Computed values

Within r2SCAN+rVV10, ordered GeS0.5Se0.5 in R-3m, No. 166 (remark: doubtful: the gap is so narrow that the bands may be crossed or inverted) is found to have a theoretical direct gap Eg,dir of 0.022 eV. Measurements on GeS0.5Se0.5 (alloy, Pnma) find a smallest direct gap of 1.38 eV (polarised absorption and photoreflectance).

Within GW (G0W0 from PBE), BaTlSiH in P3m1 is found to have a theoretical direct gap Eg,dir of 0.287 eV.

Within r²SCAN, ScGaAl2N4 in Pm, No. 6 is found to have a theoretical direct gap Eg,dir of 3.885 eV.

Within B3LYP, Pb2SnTiO6 in P4mm, No. 99 is found to have a theoretical direct gap Eg,dir of 3.654 eV.

In3As2Sb in I-4m2, No. 119 was studied in PBE0, where its theoretical direct gap Eg,dir equals 0.702 eV.

ordered W0.25Mo0.75S2 in Pmm2, No. 25 was studied in r2SCAN+rVV10, where its theoretical direct gap Eg,dir equals 1.668 eV.

Within r2SCAN0, ordered Sc0.5In0.5N in R-3m, No. 166 is found to have a theoretical direct gap Eg,dir of 4.839 eV.

Within mBJ, CdSnMg2O4 in Imm2 is found to have a theoretical direct gap Eg,dir of 2.809 eV.

ordered Mg0.5Zn0.5O in P3m1, No. 156 (+3% equibiaxial strain in (0001)) was studied in GW (G0W0 from PBE), where its theoretical direct gap Eg,dir equals 3.385 eV. As measured, Mg0.5Zn0.5O (alloy, P63mc) has a band gap of 4.5 eV (film).

RbNaH2O2 in Pm, No. 6 (+2% equibiaxial strain in (001)) was studied in LDA, where its theoretical direct gap Eg,dir equals 2.302 eV.

WSeTe in P3m1 (-3.6% biaxial strain in the (0001) plane, other dimensions held) was studied in PBE+rVV10L, where its theoretical direct gap Eg,dir equals 0.683 eV.

Within HSE, zinc-blende AlP (+1.5% equibiaxial strain in (001)) is found to have a theoretical direct gap Eg,dir of 3.802 eV. When unstrained AlP (zincblende, F-43m) is measured, the smallest direct gap is 3.58 eV (300 K).

ZnSiO3 in C2/m (+1% uniaxial strain along [010]) was studied in PBE0@PBE, where its theoretical direct gap Eg,dir equals 5.353 eV.

Within HSE, a sheet of Sn2ZrS6 is found to have a theoretical direct gap Eg,dir of 1.915 eV.

Within GW (G0W0 from LDA), wurtzite LiCl (-0.8% equibiaxial strain in (0001)) is found to have a theoretical direct gap Eg,dir of 8.940 eV. In experiments on unstrained LiCl (NaCl structure, Fm-3m), the band gap is 9.4 eV.

laurite (RuS2) (-0.75% equibiaxial strain in (001)) was studied in HSE06@PBE, where its theoretical direct gap Eg,dir equals 2.135 eV. Experiment gives unstrained RuS2 (Pa-3) a smallest direct gap of 1.85 eV.

TlInS2-II in R-3m was studied in GGA-PBE, where its theoretical direct gap Eg,dir equals 1.098 eV. As measured, TlInS2 (layered, C2/c) has a smallest direct gap of 2.58 eV (10 K, absorption and reflection spectroscopy).

beta-Ge3N4 in P63/m was studied in GLLB-SC, where its theoretical direct gap Eg,dir equals 3.671 eV.

Within HSE06@PBE, SbSeBr in Pnma is found to have a theoretical direct gap Eg,dir of 1.975 eV.

HfSnS3Se in P3m1, No. 156 was studied in PBE+D3(BJ), where its theoretical direct gap Eg,dir equals 1.157 eV.

K2PtC2 in P-3m1, No. 164 was studied in LDA, where its theoretical direct gap Eg,dir equals 0.970 eV.

PbCl2 in Fm-3m, No. 225 was studied in GGA-PBE, where its theoretical direct gap Eg,dir equals 3.786 eV. In the lab, PbCl2 (orthorhombic, Pnma) shows a band gap of 4.88 eV (298 K).

SrS2 in I4/mcm was studied in GW (G0W0 from PBE), where its theoretical direct gap Eg,dir equals 3.179 eV.

InAlSe3 in P63/mmc, No. 194 (fixed InAlS3 cell) was studied in HSE03, where its theoretical direct gap Eg,dir equals 1.490 eV.

Within GGA-PBE, BaAl2B2O7 in R32, No. 155 (+3% equibiaxial strain in (0001)) is found to have a theoretical direct gap Eg,dir of 4.679 eV. In experiments on unstrained BaAl2B2O7 (R32), the optical gap is 6.19 eV.

SnCO4 in I-4, No. 82 (+2.4% biaxial strain in (001), no Poisson relaxation) was studied in GW (G0W0 from PBE), where its theoretical direct gap Eg,dir equals 5.206 eV.

Within mBJ, ordered Sn0.5Ge0.5O in P4/nmm, No. 129 (+1.5% equibiaxial strain in (001)) is found to have a theoretical direct gap Eg,dir of 2.515 eV.

Within GGA-PBEsol, RbKAl2F8 in Cmmm is found to have a theoretical direct gap Eg,dir of 7.133 eV.

Within PBE0@PBE, ordered Na0.75Li0.25Cl in P-43m, No. 215 is found to have a theoretical direct gap Eg,dir of 7.029 eV.

Rb3Cl2Br in P-6m2 was studied in GW (G0W0 from LDA), where its theoretical direct gap Eg,dir equals 6.771 eV.

In2GaAlO6 in R3 (+4.5% biaxial strain in the (10-10) plane) was studied in GGA-PBEsol, where its theoretical direct gap Eg,dir equals 1.694 eV.

Within PBE+D4, AuBr in P42/ncm (-4.5% uniaxial strain along [100]) is found to have a theoretical direct gap Eg,dir of 1.453 eV.